Simulation summary

Q: What does DFT-r2SCAN give for eta-Nb₃Fe₃N (Fd3̄m, No. 227)?
A: The G is 116 GPa and the Young's modulus of elasticity is 295 GPa.

Q: What does DFT-r2SCAN give for Ca2Gd2O5 (Cmcm)?
A: The E_f is -3.4 eV atom⁻¹.

Task: estimate the r²SCAN+rVV10 result for trigonal Au₄PCl (P3, No. 143).
Answer: magnetic moment 0.0 μB per atom

Q: What does DFT-r2SCAN give for Bi2SnO6 (P-31c)?
A: The G is 59 GPa and the Young's modulus of elasticity is 153 GPa.

Task: estimate the DFT-r2SCAN result for monoclinic iron(II) sulfide (FeS) (P2/c, No. 13).
Answer: ρ 3.70 g/cc, cohesive energy 4.33 eV atom⁻¹ and DOS at the Fermi level 0.128 per eV per atom
As measured, FeS (NiAs type, P63/mmc) has a cohesive energy of 4.14 eV per atom. As measured, FeS (troilite, P-62c) has a density of 4.83 g/cm³ (298 K, X-ray cell volume).

Task: estimate the r²SCAN+rVV10 result for monoclinic YMoSe₃ (P2₁/c, No. 14) (non-spin-polarized).
Answer: atomic volume 21 A^3/atom

Task: estimate the r²SCAN+rVV10 result for monoclinic MoMn₃AlAs₄ (Cm, No. 8).
Answer: ρ 6.08 g/cc, decomposition energy (negative if stable) 80 meV per atom, cohesive energy 3.97 eV atom⁻¹ and DOS at the Fermi level 0.36 per eV per atom

Task: estimate the r²SCAN+U result for O3-type Na₃BiNi₂O₆.
Answer: G 69 GPa and Young's modulus of elasticity 171 GPa

Task: estimate the r²SCAN+rVV10 result for trigonal In₂SbTe₂ (P3̄m1, No. 164).
Answer: atomic volume 30 A^3/atom

Q: What does DFT-r2SCAN give for triclinic Sr₃PtN₂S₂ (P1, No. 1)?
A: The atomic volume is 24 A^3/atom.

Q: What does DFT-r2SCAN give for orthorhombic GdIrO₃ (Pnma, No. 62)?
A: The ρ is 11.32 g/cc, the decomposition energy (negative if stable) is 155 meV per atom and the cohesive energy is 6.09 eV atom⁻¹.

Task: estimate the diffusion Monte Carlo on cohesion (with LDA's fixed nodes, against r²SCAN) result for orthorhombic aluminum antimonate (AlSbO₄) (Cmmm, No. 65).
Answer: DMC correction to E_coh 0.07 eV atom⁻¹

Task: estimate the DFT-r2SCAN result for monoclinic Li₂IrSe₆ (P2₁/c, No. 14) (non-spin-polarized).
Answer: E_f -0.6 eV atom⁻¹

Q: What does DFT-r2SCAN give for WIr3Si4 (C2/m)?
A: The E_f is -0.6 eV atom⁻¹.

Task: estimate the r²SCAN, by a search for non-collinear orders result for trigonal MnZrN₂ (P3m1, No. 156).
Answer: total magnetic moment allowing for noncollinear order 0.00 μB per formula unit

Task: estimate the DFT-r2SCAN result for Ba3Sr2La10Al6Mo4O35 (Immm).
Answer: atomic volume 13 A^3/atom

Task: estimate the DFT-r2SCAN result for Nb8Si (Cmcm).
Answer: ρ 8.11 g/cc, decomposition energy (negative if stable) 5 meV per atom, cohesive energy 6.45 eV atom⁻¹ and DOS at the Fermi level 0.95 per eV per atom

Q: What does r²SCAN+U give for NaCuNi3O8 (P21/m)?
A: The atomic volume is 13 A^3/atom.

Task: estimate the DFT-r2SCAN result for the (01-12) surface of HfMn3Co3Ni (R-3m).
Answer: WF 4.1 eV

Q: What does DFT-r2SCAN give for V8MoGe (P2/m)?
A: The compression modulus is 189 GPa.

Q: What does DFT-r2SCAN give for the (110) facet of tetragonal Sc₄Co₂Pd₅Sn₄ (P4̄2m, No. 111)?
A: The specific surface energy is 1.3 J/m^2.

Task: estimate the r²SCAN+rVV10 result for monoclinic MoSbO₅ (Cc, No. 9).
Answer: atomic volume 12 A^3/atom

Q: What does r²SCAN+U give for TiO (P-62m)?
A: The atomic volume is 10 A^3/atom.
Experimentally, TiO (Fm-3m) has a volume of 9.11 Å³/atom (diffraction).

Q: What does DFT-r2SCAN give for Y3Co13Al2 (Cmmm)?
A: The atomic volume is 14 A^3/atom.

Q: What does r²SCAN+rVV10 give for monoclinic Zr₂MoO₇ (P2₁, No. 4)?
A: The E_f is -3.0 eV atom⁻¹.

Q: What does r²SCAN+U give for rutile nickel(II) fluoride?
A: The compression modulus is 125 GPa.
As measured, it has a bulk modulus of 120.7 GPa (adiabatic).

Q: What does DFT-r2SCAN give for orthorhombic SrRhAl (Imma, No. 74)?
A: The E_f is -0.5 eV atom⁻¹.

Task: estimate the DFT-r2SCAN result for trigonal Zn₂InN (P3, No. 143).
Answer: ρ 7.08 g/cc, decomposition energy (negative if stable) 64 meV per atom, cohesive energy 2.52 eV atom⁻¹ and DOS at the Fermi level 0.15 per eV per atom

Q: What does DFT-r2SCAN give for monoclinic Sr₂MgIn₂N₄ (Cm, No. 8)?
A: The ρ is 5.50 g/cc, the decomposition energy (negative if stable) is 55 meV per atom, the cohesive energy is 3.82 eV atom⁻¹ and the DOS at the Fermi level is 0.06 per eV per atom.

Task: estimate the DFT-r2SCAN result for tetragonal ScNi₄Si₂ (P4₂/mnm, No. 136).
Answer: atomic volume 12 A^3/atom

Task: estimate the PBEsol+DMFT at 600 K with a fixed double counting result for orthorhombic TcMn₂B (Pnma, No. 62) (double counting: fixed, bands: pbesol, kelvin: 600).
Answer: share of the density of states projected onto magnetic ions at the poorer gap edge in dynamical mean-field theory (0 if there is no gap or a wide band sets it) 0.00 %

Task: estimate the DFT-r2SCAN result for trigonal AgAlTi₂O₆ (P31m, No. 157).
Answer: atomic volume 11 A^3/atom